Formula  Space group  System  Method  Remark  Result  experimental value
antifluorite rubidium selenide  Fm-3m, no. 225  at 1 gigapascals  DFT-r2SCAN  -  a-axis lattice constant 7.900 angstrom; mass per unit volume 3.367 g/cc; average nearest-neighbor distance 3.421 angstrom; shortest Se nearest-neighbour distance 3.421 angstrom; maximum first-shell Se–neighbour separation r_max 3.421 angstrom; ΔV/V_0 -5.570 %  Rb2Se (Fm-3m) at ambient pressure: a = 8.019 Å (diffraction), density 3.22 g/cm³
rhombohedral AgLiTaNbO6  R3, no. 146  -  vdW-DF-cx  doubtful: it includes the strain energy of another functional's geometry  formation energy per atom -2.4 eV per atom  -
tetragonal TiNb3CN3  P4/mmm, no. 123  -1% (001) biaxial strain  DFT-PBEsol  -  average in-plane normal stress (+ tensile, − compressive) -7.583 GPa  -
tetragonal K2ClBr  P4/mmm, no. 123  at 3 gigapascals  DFT-PBE  without LO-TO splitting  highest Γ-point phonon frequency 176 cm-1  -
Nb2S3Se  -  two-dimensional (2D) nanosheet, strained +2.4% along both in-plane axes  DFT (LDA)  -  work function 6.2 eV  -
orthorhombic Zn2InAl3  Fmm2, no. 42  -  MACE-MPA-0 (machine-learned potential)  -  bulk modulus 58 GPa  -
rhombohedral SnSi4C5  R3m, no. 160  -  LAK  -  hole conductivity effective mass (directional harmonic mean) 0.625 m_e  -
tetragonal strontium lanthanum aluminate  I4mm, no. 107  -  DFT-PBEsol  without LO-TO splitting  highest Γ-point phonon frequency 672 cm-1  -